HSE12s gives a Sb(B) center in chalcopyrite CuBS2 (on 1 of 8 sublattice sites) a calculated widest band gap in the vicinity of the Fermi level of 1.481 eV and a calculated gap between the highest occupied and lowest unoccupied levels of 1.481 eV. Experimentally, undoped CuBS2 (I-42d) has a band gap of 3.61 eV (powder, UV-Vis diffuse reflectance). r²SCAN+SOC predicts that a Vac(V)^× center (site 5 of 5) in tetragonal IrMoV14 [P4/mmm] (32-atom cell, chemical potentials of the pure elements) (remark: doubtful: it includes the strain energy of another functional's geometry) has a formation energy E_f of 3.02 eV. MACE-MPA-0 (machine-learned potential) gives Mn substituting for Ir (site 1 of 3) in La2TiIr4Ge3 [C222] (1 in 12) a substitution energy E_sub of 0.96 eV. N12 predicts that tetragonal Cu4La3P4O2 [I4/mmm] (remark: doubtful) has an average DOS within approximately ±0.4 eV of the Fermi level of 0.266 states/eV per atom. r2SCAN meta-GGA gives a Bi(Re) center in orthorhombic ReWNb2Se8 [Pmm2] (on 1 of 4 sublattice sites) (remark: doubtful) a net spin magnetic moment per cell of 5.904 Bohr magnetons. r²SCAN+SOC predicts that A15 AuTa3 (remark: doubtful: the average over energy may be far from the value at the Fermi level itself, and can even change the other way) has an average DOS within approximately ±0.4 eV of the Fermi level of 1.019 states/eV per atom. GGA-PBEsol predicts that a Nb(Pt) center (site 1 of 2) in a sheet of Pt2TiHfSe8 (on 1 of 4 sublattice sites) has a net spin magnetic moment per cell of 1 Bohr magnetons and a maximum spin magnetic moment on a single atom of 0.312 Bohr magnetons. GGA-PBEsol predicts that ZrCuGeAs [P4/nmm] has a volume of 16.2 Å³ per atom.